{"formula": "lutetium iron oxide (LuFe2O4)", "sg": "R-3m, No. 166", "xc": "vdW-DF-cx", "spin moment of iron [μB]": 3.33}
{"formula": "CdEr2S4 spinel", "xc": "OFR2", "volume per atom [Å³/atom]": 24.2, "expt.": "volume = 24.42 Å³/atom (diffraction)"}
{"formula": "bismuth orthotantalate (BiTaO4)", "sg": "Pnna, No. 52", "xc": "B3LYP", "calculated VBM–CBM gap [eV]": 4.79, "expt.": "BiTaO4 (P-1): band gap = 3.06 eV (powder, UV-vis diffuse reflectance)"}
{"formula": "thallium selenide iodide (Tl6SeI4)", "sg": "P4/mnc, No. 128", "xc": "DFT (PBEsol)", "enthalpy of formation [eV/atom]": -0.52, "expt.": "formation enthalpy = -609.7 kJ/mol (298 K, EMF)"}
{"formula": "barium indium selenide (Ba2In2Se5)", "sg": "Pbca, No. 61", "xc": "r2SCAN+D4", "unit-cell edge length a [angstrom]": 12.296, "unit-cell parameter b [angstrom]": 13.737, "cell length c [angstrom]": 13.255, "expt.": "a = 12.225, b = 13.657, c = 13.182 Å (diffraction, on the paper's own axes)"}
{"formula": "A15 Nb3Pb", "sg": "Pm-3n", "xc": "r2SCAN+rVV10", "magnetic moment [Bohr magnetons per atom]": 0.08}
{"formula": "europium cadmium phosphide (EuCd2P2)", "sg": "P-3m1, No. 164", "xc": "rev-vdW-DF2", "calculated VBM–CBM gap [eV]": 0.00, "expt.": "band gap = 1.23 eV (4 K, infrared transmission edge)"}
{"formula": "D03 triiron aluminide", "xc": "optB86b-vdW", "spin moment of iron [μB]": 2.39, "expt.": "ordered moment = 2.2 μB (for Fe, Fe_I site with eight Fe neighbours, ordered compound)"}
{"formula": "dimercury difluoride (HgF)", "sg": "I4/mmm, No. 139", "xc": "PBE0", "volume per atom [Å³/atom]": 19.8, "expt.": "volume = 18.25 Å³/atom (diffraction)"}
{"formula": "antimonic oxide (Sb2O5)", "sg": "C2/c, No. 15", "xc": "vdW-DF-cx", "enthalpy of formation [eV/atom]": -1.31, "expt.": "formation enthalpy = -971.9 kJ/mol (298 K, Barin thermochemical tables)"}
{"formula": "zirconium silicon sulfide (ZrSiS)", "sg": "P4/nmm, No. 129", "xc": "BEEF-vdW", "unit-cell edge length a [angstrom]": 3.553, "cell length c [angstrom]": 8.181, "expt.": "a = 3.546, c = 8.055 Å (tetragonal layered)"}
{"formula": "Mn5Si3-type Zr5Si3", "xc": "r2SCANh", "volume per atom [Å³/atom]": 19.2, "expt.": "volume = 18.71 Å³/atom (diffraction)"}